Simulation summary

ScY3C2Se2 (space group No. 156) by DFT (PBEsol) -> lowest ω_opt(Γ) (< 0 if imaginary) 74.99 1/cm
ZnCdSe2 (space group No. 160) by PBEsol+D3 -> theoretical direct gap E_g,dir 0.567 eV; vs measured: ZnCdSe2 (alloy, F-43m): band gap = 2.1 eV (experimental value quoted from Adachi's 2009 compilation)
CoRh4 (space group No. 87) by v2-sregTM -> average DOS within approximately ±0.2 eV of the Fermi level 1.308 states/eV per atom, spin polarisation in the vicinity of the Fermi level -1.59 %, maximum local spin moment 1.841 μB
NiMgSi (space group No. 129) by M06-SX -> theoretical electronic band gap 0.00 eV